First-principles data

r²SCAN predicts that a (1 1 0) slab of Heusler SnCo<sub>2</sub>Lu has a r2SCAN E<sub>ads</sub>(NH<sub>3</sub>, molecular) of -1.07 eV.
r²SCAN gives a (0 1 0) slab of Pt<sub>2</sub>NiMo<sub>3</sub> (P2<sub>1</sub>/m) (no spin) a work function φ of 5.0 eV.
r²SCAN+rVV10 predicts that Au<sub>2</sub>SrS<sub>2</sub> (I4<sub>1</sub>/amd) has a shear elastic modulus of 15 GPa and an elastic modulus (E) of 41 GPa.
r²SCAN predicts that the (0001) surface of Ni5Pt6 (R-3m) has a surface energy of 1.1 J m-2.
r²SCAN gives the (10-10) surface of Y4GaTe3 (P63/mmc) a r2SCAN E<sub>ads</sub>(NH<sub>3</sub>, molecular) of -1.21 eV.
r²SCAN+rVV10 predicts that beta-Ag2Te (P21/c) has a mean atomic volume of 23 Å3/atom. In the lab, Ag2Te (P21/c) shows a volume of 22.56 Å³/atom (297 K, diffraction).
PBEsol gives R8 Sn (R-3) a shear elastic modulus of 19 GPa and an elastic modulus (E) of 48 GPa. In the lab, Sn (I41/amd) shows a shear modulus of 18.4 GPa (cast). In the lab, Sn (β, I41/amd) shows a Young's modulus of 50 GPa.
r²SCAN predicts that Zn<sub>3</sub>HgO<sub>4</sub> (I-4m2) has an ε<sub>elec</sub> from r2SCAN of 4.78.
the study of adsorption in HSE06+D4 (starting from r²SCAN's structures) predicts that a (0 1 0) slab of Cd<sub>3</sub>MgO<sub>4</sub> (Pmn2<sub>1</sub>) (slab: large) (remark: at this coverage) has a H adsorption energy (HSE06+D4) of -0.68 eV.
r²SCAN predicts that Zr<sub>7</sub>Y<sub>2</sub>N<sub>10</sub> (P6<sub>3</sub>/mmc) has a shear elastic modulus of 109 GPa and an elastic modulus (E) of 278 GPa.
r²SCAN gives CrNb<sub>2</sub>B<sub>2</sub> (P4/mbm) a theoretical density of 7.54 g/cm³, an E<sub>compound</sub> − E<sub>competing</sub> phases of 23 meV atom⁻¹, a crystal binding energy relative to isolated atoms of 6.40 eV/atom and a density of states at the Fermi energy of 0.27 per eV per atom.
the study of a defect (r²SCAN+rVV10, against HSE06's band edges) predicts that hydrogen at an interstitial site in Zn<sub>2</sub>HgTe<sub>3</sub> (Imm2) has an E<sub>form</sub> (mid-gap Fermi level, growth conditions favoring the defect) of 1.85 eV.